DFT results

At the PET-OMAD-S (machine-learned potential) level, Sc2InAlN4 (space group P4/mmm) (-1% uniaxial strain along [001]) shows an energy difference ΔE with respect to the unstrained lattice of 0.960 meV/atom and a σ (uniaxial, tension positive) of -2.846 GPa. According to DFT-PBE, a nanosheet of BiSSbTe₂ has a calculated electronic band gap of 1.13 eV. At the DFT-PBE level, ScBiGa2O6 (space group R3) shows a formation energy from the elements of -2.03 eV atom⁻¹. According to vdW-DF2, CuI₄Sb (space group P2/m) has a cell volume per atom of 38.3 Å³/atom. At the GFN1-xTB (tight binding) level, SiGe (space group I-4m2) shows a cell volume per atom of 17.9 Å³/atom. According to HSEsol, In5BN6 (space group P3m1) has a calculated electronic band gap of 0.73 eV. In experiments on B4C (R-3m), the formation enthalpy is -71.13 kJ/mol (298 K). At the DFT-PBEsol level, rhombohedral tetraboron carbide (space group R-3m) shows a formation energy from the elements of -0.03 eV atom⁻¹. According to DFT-PBEsol, AsGa₃N₂ (space group P3m1) (lattice parameters set to Ga₃N₂P values) has a mean nearest-neighbour (NN) spacing of 2.002 Å and a ⟨d_NN⟩ (As site, 4-fold coordination) of 2.318 Å. According to DFT (LDA), delafossite CuAlO2 (space group R-3m) has a calculated lowest direct band-gap energy E_dir of 2.554 eV. At the SCAN level, Hf₃N₅Nb₂ (space group R-3m) (under an applied pressure of 6 GPa) shows an electronic density of states near the Fermi level (within about 0.2 eV) of 0.327 states/eV per atom. At the PET-OMat-S (machine-learned potential) level, IrPtSi₂ (space group Pmm2) shows a B_0 of 191 GPa. According to DFT (LDA), Bi₂GeSnTe₅ (space group R3m) (ε_biax = -1.5% in the (0001) plane) has a cell volume per atom of 30.9 Å³/atom. At the MACE-MPA-0 (machine-learned potential) level, CGeO₂Sr₆ (space group Imm2) shows a formation energy from the elements of -1.09 eV atom⁻¹. According to DFT-PBE, GeSi2N4 (space group Cc) (+0.5% uniaxial strain along [010]) has a cell volume per atom of 10.4 Å³/atom. When TlInS2 (P63/mmc) is measured, the volume is 23.43 Å³/atom (diffraction). According to MACE-MPA-0 (machine-learned potential), TlSe-type thallium indium sulfide has a cell volume per atom of 27.3 Å³/atom. At the EAM (force field) level, FeNiPt₂ (space group Pmmm) shows a B_0 of 212 GPa.